* MgHgS2 (P-4m2), +2% biaxial strain in the (001) plane, other dimensions held: HSE06@PBE computed band gap 2.0 eV
* BN (P-6m2): HSE06@PBE computed band gap 5.7 eV; vs measured: optical gap 6.04 eV (deep-UV cryogenic micro-photoluminescence of the exciton)